DFT results

Q: What does GGA-PBEsol give for SnWSeTe3 (P3m1)?
A: The density of electronic states g(E) within roughly 0.2 eV on either side of the Fermi level is 0.380 states/eV per atom.

Task: estimate the GGA-PBEsol result for HfB2 (P6/mmm) (using the AlB2 cell parameters).
Answer: density of electronic states g(E) within roughly 0.2 eV on either side of the Fermi level 0.088 states/eV per atom, G_VRH 360.6 GPa, VRH Young's modulus 851.4 GPa, C11 915.0 GPa, C12 153.4 GPa and C13 279.8 GPa
In experiments on unstrained HfB2 (P6/mmm), the shear modulus is 223 GPa (ceramic) and the Young's modulus is 500 GPa (polycrystal).

Q: What does GGA-PBE give for WRuCuAl (Pmmm)?
A: The density of electronic states g(E) within roughly 0.2 eV on either side of the Fermi level is 0.487 states/eV per atom and the average Fermi velocity is 4.931 10⁵ m/s.

Q: What does MACE-MPA-0 (machine-learned potential) give for Ni4Bi3Sb (P-6m2)?
A: The volume is 19.4 A^3/atom.

Task: estimate the r2SCAN meta-GGA result for Hf2CN (Pm).
Answer: density of electronic states g(E) within roughly 0.4 eV on either side of the Fermi level 0.208 states/eV per atom

Q: What does PBE+D3(BJ) give for VSnS4 (P-3m1)?
A: The volume is 19.7 A^3/atom.

Task: estimate the GGA-PBE result for B2NP (P3m1) (remark: without LO-TO splitting).
Answer: highest Γ-point phonon frequency 954 cm⁻¹

Task: estimate the PET-MAD-S 1.6 (machine-learned potential) result for ZnAl2P2I2 (P1).
Answer: S-wave velocity of the polycrystalline material 2.136 km s⁻¹ and Debye temperature from elastic constants 233.1 K

Q: What does GFN1-xTB (tight binding) give for Ti2AlO4 (Fd-3m) (at 6 gigapascals)?
A: The density of electronic states g(E) within roughly 0.4 eV on either side of the Fermi level is 1.161 states/eV per atom.

Task: estimate the PET-OMat-S (machine-learned potential) result for InAlN2 (Pmc2_1) (+0.8% (001) biaxial strain) (remark: without LO-TO splitting).
Answer: highest Γ-point phonon frequency 686 cm⁻¹

Task: estimate the HSE06@PBE result for HfZrO4 (Pmmn) (+0.8% biaxial strain in the (001) plane).
Answer: theoretical smallest direct gap 6.167 eV

Q: What does SevenNet-0 (machine-learned potential) give for Na2RbBiI6 (Fm-3m)?
A: The lowest zone-center optical phonon frequency (negative if imaginary) is 15.92 cm⁻¹.

Q: What does SevenNet-0 (machine-learned potential) give for Ga3P2Sb (P3m1)?
A: The volume is 23.3 A^3/atom.

Task: estimate the MACE-MPA-0 (machine-learned potential) result for NaLi7O4 (P-43m).
Answer: volume 9.2 A^3/atom

Q: What does vdW-DF-C09 give for a sheet of InSe?
A: The valence band maximum below the vacuum level is 6.06 eV.

Q: What does SCAN give for CsFe2SiAs (I4mm) (spins alternating (110) planes) (remark: doubtful: it includes the strain energy of another functional's geometry)?
A: The E − EFM (reference started ferromagnetic) is 34.63 meV per Fe atom.